{"formula": "LaYCd6", "sg": "P4/mmm", "case": "3 + 3 superlattice", "xc": "HISS", "cell volume per atom [Å3/atom]": 24.0}
{"formula": "tetragonal LaNiCuSi2", "sg": "P4/nmm", "xc": "GGA-PBEsol", "cell volume per atom [Å3/atom]": 16.1}
{"formula": "orthorhombic HfTiV4Mo2N4", "sg": "Pmm2", "case": "(1,1) superlattice", "xc": "PET-OMAD-S (machine-learned potential)", "cell volume per atom [Å3/atom]": 11.6}
{"formula": "orthorhombic In2NbVO8", "sg": "Amm2", "case": "(1,1) superlattice", "xc": "r²SCAN", "cell volume per atom [Å3/atom]": 14.2}
{"formula": "rhombohedral Nb2GaC", "sg": "R3m", "xc": "r²SCAN", "cell volume per atom [Å3/atom]": 14.4}
{"formula": "monoclinic ordered Ba0.5Sr0.5C2", "sg": "C2/m", "case": "(2,2) superlattice", "xc": "HSE", "cell volume per atom [Å3/atom]": 21.3}
{"formula": "tetragonal Co2ZrSi2", "sg": "I4/mmm", "xc": "MACE-MPA-0 (machine-learned potential)", "cell volume per atom [Å3/atom]": 13.6}
{"formula": "monoclinic RuPS", "sg": "P21/c", "xc": "HSE", "cell volume per atom [Å3/atom]": 14.7}
{"formula": "hcp Au", "xc": "r2SCAN-L", "cell volume per atom [Å3/atom]": 18.2, "expt.": "volume = 17.77 Å³/atom (diffraction)"}
{"formula": "tetragonal Nb2NiRu", "sg": "P4/mmm", "case": "(1,1) superlattice", "xc": "SevenNet-l3i5 (machine-learned potential)", "cell volume per atom [Å3/atom]": 15.5}
{"formula": "Ca2Pt2Cd", "sg": "Immm", "xc": "HSE", "cell volume per atom [Å3/atom]": 22.6}
{"formula": "monoclinic Li3AgH4Se4", "sg": "P2", "xc": "HSE", "cell volume per atom [Å3/atom]": 19.0}